[r2SCAN] lanthanum scandium indium oxide (La₂ScInO₆) [P2₁/c, no. 14], zirconium dopant on an indium site, 1/4 substitution: calculated widest band gap in the vicinity of the Fermi level = 4.601 eV, calculated energy of the lowest unoccupied state relative to the highest occupied state = 0.000 eV
[HSE06] scheelite-type BaMoO4 [I41/a], Fe substituting for Mo, 1 in 4: calculated widest band gap in the vicinity of the Fermi level = 3.659 eV, calculated energy of the lowest unoccupied state relative to the highest occupied state = 3.659 eV, net spin magnetic moment per cell = 2 μ_B, maximum spin magnetic moment on a single atom = 1.497 μ_B [expt.: BaMoO4 (I41/a): optical gap 4.43 eV (at an unstated temperature, by optical absorption, on a single crystal)]
[PBEsol] zirconium indium sulfide (ZrIn₇S₈) [P1, no. 1], intermediate pair configuration: calculated widest band gap in the vicinity of the Fermi level = 0.224 eV, calculated energy of the lowest unoccupied state relative to the highest occupied state = 0.000 eV
[r2SCAN] magnesium pyrosulfate [P-1, no. 2]: calculated widest band gap in the vicinity of the Fermi level = 6.623 eV, calculated energy of the lowest unoccupied state relative to the highest occupied state = 6.623 eV
[PBEsol] AgCu₂PS₄ [Pmn2₁, no. 31], palladium dopant on a copper site, dopant: Pd, 12.5%: calculated widest band gap in the vicinity of the Fermi level = 0.852 eV, calculated energy of the lowest unoccupied state relative to the highest occupied state = 0.000 eV
[r2SCAN] Zn2Si3O8 [C2/m], Ga substituting for Zn, 1 in 6: calculated widest band gap in the vicinity of the Fermi level = 2.797 eV, calculated energy of the lowest unoccupied state relative to the highest occupied state = 0.292 eV
[DD-r2SCANH] indium gallium aluminum phosphide (InGa₄Al₃P₈) [P-42m, no. 111], antimony dopant on a phosphorus site (next to 1 Al, 2 Ga and 1 In), 1/16 substitution: calculated widest band gap in the vicinity of the Fermi level = 2.031 eV, calculated energy of the lowest unoccupied state relative to the highest occupied state = 2.031 eV
[GW (G₀W₀@r2SCAN)] Pb₅SSe₂Te₂ [C2/m, no. 12], neutral tellurium monovacancy, calculated in a cell of 30 atoms (remark: doubtful): calculated widest band gap in the vicinity of the Fermi level = 0.437 eV